Simulation summary

Crystal	Space group	Case	measured	Method	Remark	Result
MgS	F-43m	-	MgS (Fm-3m): volume = 17.61 Å³/atom (diffraction)	r2SCAN	-	volume 22.6 Å^3/atom
Ti3SnC	Pm-3m	-	-	r2SCAN	-	DOS near EF (about ±0.4 eV) 1.116 states/eV per atom; G_VRH 23.15 GPa; VRH Young's modulus 66.23 GPa; stiffness matrix element C11 179.3 GPa; stiffness matrix element C12 148.9 GPa; stiffness matrix element C44 30.68 GPa
Ti3Cu2(110) surface	I4/mmm	slab thickness = 8.7 Å	-	EAM (force field)	-	surface formation energy 1.47 J m-2
RbSnCl3(010) surface	Amm2	slab thickness = 7.6 Å	-	rev-vdW-DF2	doubtful: the cells may differ in a second way, such as a distortion that only some of them made, so their differences needn't come from the stated change	electron affinity (EA) 2.94 eV